DFT results

With r2SCAN+rVV10, we obtain for SnSb₂O₇ (Pnma, No. 62) an E_f of -1.62 eV/atom.

Calculations on KFeSiO4 (P21/c) with r2SCAN+U yield a calculated smallest valence-to-conduction band separation at the same k-point of 3.47 eV.

Calculations on Hf₂Se₅ (Pmm2, No. 25) with r2SCAN+rVV10 yield a volume per atom of 26.0 Å3/atom.

With r2SCAN, we obtain for KCl₄F₅ (I4/m, No. 87) a calculated smallest valence-to-conduction band separation at the same k-point of 2.76 eV.

Calculations on Fe₃Mn₂Ge (P6₃/mmc, No. 194) with r2SCAN yield an E_f of -0.02 eV/atom.

Calculations on ScLiGeS₄ (Pnma, No. 62) with HSE06 yield a calculated smallest valence-to-conduction band separation at the same k-point of 2.69 eV.

With r2SCAN, we obtain for GaHfN2 (P2/m) an E_f of -0.93 eV/atom.

With r2SCAN, we obtain for Mn₃WNb₁₂ (Fm-3, No. 202) a net spin moment of 0.41 μB/atom.

Calculations on BiSbS (P-3m1, No. 164) with r2SCAN+rVV10 yield a mass density of 7.02 g/cm^3, an energy above the convex hull of competing phases of 31 meV atom⁻¹, a crystal binding energy relative to isolated atoms of 3.03 eV/atom and a N(EF) of 0.10 per eV per atom.

With r2SCAN, we obtain for Ag₄CaO₃ (R-3m, No. 166) an E_f of -0.84 eV/atom.

Calculations on YCoCH (P4₂/mmc, No. 131) with r2SCAN yield a volume per atom of 11.4 Å3/atom.

With r2SCAN+rVV10, we obtain for Ir₂RhS₅ (P-1, No. 2) a volume per atom of 15.7 Å3/atom.

With r2SCAN+rVV10, we obtain for a (101)-oriented surface of TlKBr₄ (P2₁2₁2₁, No. 19) a VBM depth below vacuum of 6.69 eV.

With r2SCAN, we obtain for Ru₂Ti (Cm, No. 8) a mass density of 9.78 g/cm^3, an energy above the convex hull of competing phases of 31 meV atom⁻¹, a crystal binding energy relative to isolated atoms of 6.29 eV/atom and a N(EF) of 0.46 per eV per atom.

With an optimally tuned hybrid (PBE-based), we obtain for SiO₂ (Ama2, No. 40) a calculated Eg^dir − Eg (optimally tuned hybrid) of 0.00 eV, a tuned short-range Hartree–Fock exchange fraction of 40.0 % and a second central moment of the Wannier function used in the tuning procedure of 1.23 Å².

Calculations on a (001)-oriented surface of Mn₁₁V₃Nb₄ (P4/mmm, No. 123) with r2SCAN yield a surface energy per unit area of 2.18 J m⁻².

Calculations on Pd₄Fe₃W (I4/mmm, No. 139) with r2SCAN yield a mass density of 11.49 g/cm^3, an energy above the convex hull of competing phases of 158 meV atom⁻¹, a crystal binding energy relative to isolated atoms of 4.76 eV/atom and a N(EF) of 0.55 per eV per atom.

Calculations on MnTi₂Sc (P4/mmm, No. 123) with r2SCAN yield a maximum local moment m_max of 4.05 Bohr magnetons, a saturation magnetisation μ_0M_s of 0.04 T and an absolute spin polarisation at the Fermi level of 17 %.

With r2SCAN+U, we obtain for RbFe2F6 (Pnma) a volume per atom of 14.7 Å3/atom. Measurements on RbFe2F6 (Pnma) find a volume of 14.78 Å³/atom (296 K, diffraction).

Calculations on V₂O₃ (Pbca, No. 61) with r2SCAN+U yield an E_f of -2.49 eV/atom. When V2O3 (R-3c) is measured, the formation enthalpy is -1219 kJ/mol (298 K, Kubaschewski thermochemical tables).

Calculations on Rh₂AlFeO₆ (Pmma, No. 51) with r2SCAN+U yield an incompressibility of 232 GPa.

With r2SCAN, we obtain for PbGe₂O₆ (P-31m, No. 162) (remark: without LO-TO splitting) a highest optical phonon frequency at Γ of 703 cm^-1.

With PBEsol, we obtain for a (113)-oriented surface of VNbSrNaO₆ (Fdd2, No. 43) (remark: perhaps lowered by a distortion) a surface energy per unit area of 1.06 J m⁻².

With r2SCAN, we obtain for V₃Ti₃ScMgN₈ (R-3m, No. 166) an E_f of -1.61 eV/atom.

Calculations on Bi₃SbTe₆ (P2₁/m, No. 11) with r2SCAN+rVV10 yield a calculated VBM–CBM gap of 0.75 eV.

With r2SCAN, we obtain for ZrWN2 (C2/m) a calculated VBM–CBM gap of 0.00 eV.

With r2SCAN, we obtain for Ca₂SrBaSi₂ (P2₁/m, No. 11) a net spin moment of 0.00 μB/atom.

Calculations on RuTi₄Ge (F-43m, No. 216) with r2SCAN yield a mass density of 6.06 g/cm^3, an energy above the convex hull of competing phases of 220 meV atom⁻¹, a crystal binding energy relative to isolated atoms of 5.22 eV/atom and a N(EF) of 1.03 per eV per atom.

Calculations on a (120)-oriented surface of Cr₃CdS₄ (Pmn2₁, No. 31) with r2SCAN (remark: perhaps lowered by a distortion) yield a surface energy per unit area of 0.46 J m⁻².

Calculations on Sn₄CoK₃ (Pmmn, No. 59) with r2SCAN yield a modulus of rigidity (G) of 8 GPa and an E-modulus of 21 GPa.

Calculations on WFe₂Cu₂S₅ (P2₁/c, No. 14) with r2SCAN+rVV10 yield a net spin moment of 0.00 μB/atom.

Calculations on Zn₂Lu₂O₅ (P2₁/c, No. 14) with r2SCAN yield a net spin moment of 0.00 μB/atom.